Computed values

When SrO2 (I4/mmm) is measured, the highest zone-centre phonon is 865 cm⁻¹ (powder, Raman). When orthorhombic strontium peroxide (Cmcm) is calculated with LDA+SOC (remark: without LO-TO splitting), the highest zone-center phonon is 934 cm-1.
We ran optPBE-vdW on trigonal dititanium carbide (P-31m) (keeping the W2C lattice) and found that its density of states within about 0.2 eV of the Fermi level is 1.125 states/eV per atom.
We ran HISS on Ti5Pb (P2/m) and found that its density of states within about 0.4 eV of the Fermi level is 0.478 states/eV per atom.
When orthorhombic silver aluminum telluride (Pmn2_1) ((100) biaxial strain, ε = -0.8%) is calculated with GGA-PBEsol (remark: without LO-TO splitting), the highest zone-center phonon is 350 cm-1.